At the rVV10 level, tetragonal ordered PbZr₀.₅Ti₀.₅O₃ (P4mm) shows a volume per atom of 14.1 A^3/atom. At the PET-MAD-S 1.6 (machine-learned potential) level, vacancy-ordered double perovskite Rb2TeCl6 (Fm-3m) (-3.6% biaxial strain in the (001) plane) shows a volume per atom of 29.1 A^3/atom. As measured, unstrained Rb2TeCl6 (Fm-3m) has a volume of 29.77 Å³/atom (diffraction).